When PbTiO3 [Pcca] is calculated with r²SCAN, the average volume per atom is 15.5 Å³/atom. Experimentally, PbTiO3 (P4mm) has a volume of 12.62 Å³/atom (298 K, diffraction).
We ran r2SCAN+rVV10 on LaBiRuO5 [P2/m] and found that its average volume per atom is 13.9 Å³/atom.
When MgHf3Mo [P3] is calculated with r²SCAN, the average volume per atom is 20.9 Å³/atom.
We ran r²SCAN on Li2CrNbO4 [P63/mmc] and found that its average volume per atom is 9.1 Å³/atom.
We ran r2SCAN+U on CrO [Cccm] and found that its average volume per atom is 11.8 Å³/atom.
When NaPb3PmO5 [P-1] is calculated with r²SCAN, the average volume per atom is 21.9 Å³/atom.
When Mn4SiTe2 [I4/mmm] is calculated with r2SCAN+rVV10, the average volume per atom is 23.1 Å³/atom.
We ran r²SCAN on Al2WO6 [Pbcn] and found that its average volume per atom is 9.5 Å³/atom.
When Y5FeRu [Cc] is calculated with r²SCAN, the average volume per atom is 26.3 Å³/atom.
When Ni23P6 [Fm-3m] is calculated with PBEsol, the average volume per atom is 11.0 Å³/atom.
When InSnSiN3 [Pnma] is calculated with r2SCAN+rVV10, the average volume per atom is 14.1 Å³/atom.
We ran r2SCAN+rVV10 on MoGeBi [C2/m] and found that its average volume per atom is 21.4 Å³/atom.